Calculated properties

Crystal, Symmetry, Method, Volume [Å³ per atom], expt.
orthorhombic O3SrZr, "Pnma, No. 62", rigid-ion Morse (force field), 14.0, volume = 13.79 Å³/atom (diffraction)
YLu3Si4, Cm, optPBE-vdW, 20.6, -
Al4Mo2Sc, "I4/mmm, No. 139", MACE-MPA-0 (machine-learned potential), 16.8, -
AlAs2GaIn4Sb4, "C222, No. 21", r²SCAN, 24.6, -
Hf11ZrFe2Ni2, Amm2, PET-OMat-S (machine-learned potential), 18.9, -
Ge4NiPt3Si4, "P4/mmm, No. 123", MACE-MPA-0 (machine-learned potential), 16.9, -
N4PbSi3Ti8, "R-3m, No. 166", PBEsol, 12.9, -
ZrIn2Al, I4/mmm, PBEsol, 20.2, -